With PET-OMat-S (machine-learned potential), we obtain for cubic ordered Al0.75In0.25N [Pm-3m, cubic] (uniaxially strained by -3% along [110]) a lowest optical phonon at the zone centre (negative if imaginary) of -69.94 cm⁻¹.
Calculations on hexagonal SeTe [P63mc, hexagonal] with DFT (PBEsol) yield a density of states within about 0.2 eV of the Fermi level of 0.382 states/eV per atom, a mean Fermi velocity of 3.325 10⁵ m/s and an energy relative to the C2 structure of 376.8 meV/atom.
Calculations on WC-type niobium nitride (under 3 GPa) with DFT (PBEsol) (remark: doubtful) yield a Drude plasma energy (in the basal plane) of 1.823 eV and a Drude plasma energy (along c) of 1.455 eV. Experiment gives NbN (Fm-3m) a plasma energy of 10.6 eV (film, ellipsometry) and a plasma energy of 9.15 eV (film, Drude-Lorentz fit to a published dielectric function).
Calculations on hexagonal ZrMoTe4 (zirconium molybdenum telluride) [P-6m2, hexagonal] ((0001) biaxial strain, ε = +1.5%) with rev-vdW-DF2 yield a lattice constant a of 3.768 Å, a lattice constant c of 13.84 Å, a density of 6.807 g/cm³, a mean distance to the nearest neighbour of 2.838 Å, a shortest distance from Mo to its first shell of neighbours of 2.784 Å and a longest distance from Mo to its first shell of neighbours of 2.784 Å.
Calculations on Mg4HgO5 [Immm] with HSE03 yield a theoretical smallest direct gap of 2.905 eV.
Calculations on tetragonal CaZnO2 (calcium zinc oxide) [P-4m2, tetragonal] ((001) biaxial strain, ε = +1.5%) with DFT (PBEsol) yield a strain normal to the (001) plane of -3.430 %.
Calculations on orthorhombic PbSeSnTe [Pmn21, orthorhombic] (under 1.5 GPa) with rev-vdW-DF2 yield a mean electron effective mass of 0.20 electron masses.
Calculations on rock-salt titanium carbide [Fm-3m, cubic] with DFT (PBE) yield a density of states within about 0.2 eV of the Fermi level of 0.151 states/eV per atom, a mean Fermi velocity of 5.673 10⁵ m/s, a shear modulus (Hill average) of 180.1 GPa, a Young's modulus (Hill average) of 435.7 GPa, an elastic constant C11 of 512.1 GPa and an elastic constant C12 of 119.0 GPa. When it is measured, the shear modulus is 187 GPa (single-crystal shear modulus on the glide plane), the Young's modulus is 450 GPa (fcc), the C11 is 513 GPa (single crystal, 298 K) and the C12 is 113 GPa (cubic, single crystal, 298 K).